Computed values

GGA-PBEsol run on BaNiZnAs2 (I-4m2) finished: mean atomic volume = 20.3 Å³ per atom
GGA-PBEsol run on Zr4Ru (R-3m) finished: mean atomic volume = 19.8 Å³ per atom
r²SCAN run on ZrAgSn2 (P4/mmm) finished: mean atomic volume = 21.4 Å³ per atom
MACE-MPA-0 (machine-learned potential) run on CoPt3Cu8Al2 (Pm) finished: mean atomic volume = 13.4 Å³ per atom
MACE-MPA-0 (machine-learned potential) run on ZrMoO4 (I41/amd) finished: mean atomic volume = 11.1 Å³ per atom
r2SCAN-L run on MnFe4 (I4/mmm) finished: mean atomic volume = 11.2 Å³ per atom
HSE run on Ta2W6NbMo (Amm2) finished: mean atomic volume = 16.3 Å³ per atom
GGA-PBEsol run on PdAuCu2Sn2 (Imma) finished: mean atomic volume = 17.1 Å³ per atom
GGA-PBEsol run on Li2RaGeTe3Se (Cm) finished: mean atomic volume = 30.5 Å³ per atom
r²SCAN run on LaAuIn (Pnma) finished: mean atomic volume = 25.6 Å³ per atom; vs experimental value: LaAuIn (P-62m): volume = 24.79 Å³/atom (diffraction)
r²SCAN run on Mo4CoGaSe2S6 (R3m) finished: mean atomic volume = 18.1 Å³ per atom
HSE run on CsRbK2Pt2Te4 (C2) finished: mean atomic volume = 35.4 Å³ per atom
r²SCAN run on HfCu2 (P6/mmm) finished: mean atomic volume = 14.8 Å³ per atom
EAM (force field) run on Ti2MoNi (P4/mmm) finished: mean atomic volume = 15.5 Å³ per atom
PET-OMat-S (machine-learned potential) run on Ti5Zn4Al (P4/mmm) finished: mean atomic volume = 15.7 Å³ per atom
GGA-PBEsol run on LiYF4 (I41/a) finished: mean atomic volume = 11.8 Å³ per atom; vs experimental value: volume = 11.93 Å³/atom (diffraction)
rVV10 run on 1T-NbSe2 (P-3m1) finished: mean atomic volume = 22.7 Å³ per atom; vs experimental value: NbSe2 (P-6m2): volume = 21.56 Å³/atom (diffraction)
GGA-PBEsol run on Hf2TiCrC4 (C2/m) finished: mean atomic volume = 10.6 Å³ per atom
GGA-PBEsol run on Co4IrPtPd2Si4 (I-42m) finished: mean atomic volume = 13.4 Å³ per atom
SevenNet-l3i5 (machine-learned potential) run on TaNbMo2Co10Al2 (Imm2) finished: mean atomic volume = 12.3 Å³ per atom
GGA-PBEsol run on IrRh2Co3Ni2 (C2/m) finished: mean atomic volume = 11.8 Å³ per atom
HSE06+D3 run on NbSe2Br2 (C2/m) finished: mean atomic volume = 26.1 Å³ per atom; vs experimental value: volume = 25.58 Å³/atom (293 K, diffraction)
SevenNet-l3i5+D3(BJ) (machine-learned potential) run on Cs2AgAuF6 (I4/mmm) finished: mean atomic volume = 19.7 Å³ per atom
GGA-PBEsol run on TiNiGe2 (P4/nmm) finished: mean atomic volume = 14.2 Å³ per atom